First-principles data

| formula | space group | system | functional | remark | result | measured |
|---|---|---|---|---|---|---|
| InPbPt | No. 129 | - | LAK | - | calculated band-gap energy 0.00 eV | - |
| Cl6CrCs2In | No. 225 | constrained to the Cs2InCrBr6 lattice | HSE06 | - | magnetic moment 0.30 Bohr magnetons per atom | - |
| thortveitite (scandium pyrosilicate) | - | - | SevenNet-0 (machine-learned potential) | - | formation energy per atom -3.21 eV per atom | - |
| C10H8N2S2 | No. 14 | under 4.5 GPa | DSH | - | calculated smallest valence-to-conduction band gap at the same k-point 4.348 eV | - |
| Zr4Hf5Ti3V4 | I4mm | - | r2SCAN | - | DOS near E_F (about ±0.4 eV) 1.573 states/eV per atom | - |
| Nb3O9Pb2Sn | No. 65 | - | PBEsol | - | volume 13.1 Å³/atom | - |
| AlB2NSb2 | No. 156 | - | HSE06 | - | K_0 118 GPa | - |
| GeN | No. 58 | - | r2SCAN | - | calculated band-gap energy 1.30 eV | - |
| SiC | P-3m1 | - | HSE06 | - | volume 10.6 Å³/atom | SiC (R3m): volume 10.35 Å³/atom (diffraction) |
| ZrSe2 (zirconium(IV) selenide) | No. 166 | - | r2SCAN+D3(BJ) | - | formation energy per atom -1.57 eV per atom | - |
| CdHgSTe | No. 156 | - | rSCAN | doubtful: it includes the strain energy of another functional's geometry | formation energy per atom -0.44 eV per atom | - |
| C4H5NO4Se | P-1 | - | MACE-MPA-0+D3(BJ) (machine-learned potential) | - | volume 11.3 Å³/atom | - |
| C2OZr6 | No. 136 | constrained to the Ti6C2O lattice | r2SCAN | - | avg. NN distance r_NN 2.068 Å; avg. NN distance at the Zr site (3 neighbors) 2.103 Å | - |
| AlCo2Sn2 | No. 164 | +2% equibiaxial strain in (10-10) | r2SCAN+rVV10 | - | volume 16.1 Å³/atom | - |
| CH4N2O | No. 18 | under 0.5 GPa | HSE06+D3 | doubtful: it relaxed to a cell whose proportions differ from the given one's by over 8% | calculated smallest valence-to-conduction band gap at the same k-point 7.211 eV; orientationally averaged effective hole mass (harmonic average) 2.933 m0 | - |
| NiAg8In5 | Amm2 | -1% biaxial strain in the (001) plane | r2SCAN | - | DOS near E_F (about ±0.4 eV) 0.320 states/eV per atom; strain-induced change in total energy 1.592 meV atom⁻¹; mean in-plane stress σ_∥ (positive = tensile) -1.404 GPa | - |
| C2H8IN | C2/m | - | r2SCAN+D3(BJ) | - | unit cell dimension a 10.70 Å; cell length b 9.781 Å; c-axis length 5.427 Å; D_calc 2.141 g/cc; avg. NN distance r_NN 1.191 Å; β (conventional cell) 109.1 degrees | - |
| As2Ba3Sb | No. 189 | - | r2SCAN | - | single-crystal elastic constant C13 21.09 GPa; single-crystal elastic constant C33 51.37 GPa; single-crystal elastic constant C44 18.08 GPa; Poisson's ratio from the Hill-averaged bulk and shear moduli 0.296; isotropic aggregate V_P 3.350 km s⁻¹; isotropic aggregate V_S 1.804 km s⁻¹ | - |
| MgRh2Ti2Zn | No. 12 | - | r2SCAN | - | formation energy per atom -0.55 eV per atom | - |
| AlGa7Se6Te2 | No. 156 | - | PET-MAD-S 1.6+D3(BJ) (machine-learned potential) | without LO-TO splitting | maximum zone-center phonon frequency (no LO-TO splitting) 399 cm-1 | - |
| HfSSe7Sn3 | No. 8 | ε_[010] = +1%, uniaxial | rVV10 | - | strain-induced change in total energy 0.724 meV atom⁻¹; uniaxial stress (tension positive) 0.861 GPa | - |
| C10H6Cl2N2S2 | No. 2 | under 2 GPa | HSE06+D3 | - | calculated band-gap energy 3.21 eV | - |
| ZrSSe | Pmn21 | - | r2SCAN+rVV10 | - | volume 24.7 Å³/atom | - |
| Cs2GeSe4SnSr | No. 8 | - | HSE06 | - | calculated smallest valence-to-conduction band gap at the same k-point 1.583 eV | - |
| Cu3TaSe4 (copper tantalum selenide) | No. 121 | - | r2SCAN | - | orientationally averaged effective hole mass (harmonic average) 0.680 m0 | - |
| C9H8BrNO2 | No. 2 | under 6 GPa | HSE06+D3 | doubtful | electron effective mass m* 3.45 m0 | - |
| AgNi3SbSn2 | No. 8 | under 4 GPa | r2SCAN | - | volume 16.7 Å³/atom | - |
| Co2NiSn | No. 123 | - | LDA | - | magnetic moment 0.49 Bohr magnetons per atom | - |
| Pb2Se4SnZn | No. 6 | - | WC | doubtful: it includes the strain energy of another functional's geometry | formation energy per atom -0.40 eV per atom | - |
| Nb3Au2 | I4/mmm | - | MS-B86bl | - | volume 17.4 Å³/atom | volume 17.34 Å³/atom (diffraction) |
| Hg2S7Zn5 | No. 119 | (001)-plane biaxial strain: -3%, cell clamped out of plane | PBEsol | - | orientationally averaged effective hole mass (harmonic average) 0.351 m0; strain-induced change in total energy 19.35 meV atom⁻¹; mean in-plane stress σ_∥ (positive = tensile) -5.298 GPa | - |
| Au2TiZn | No. 123 | - | PBEsol | - | volume 15.9 Å³/atom | - |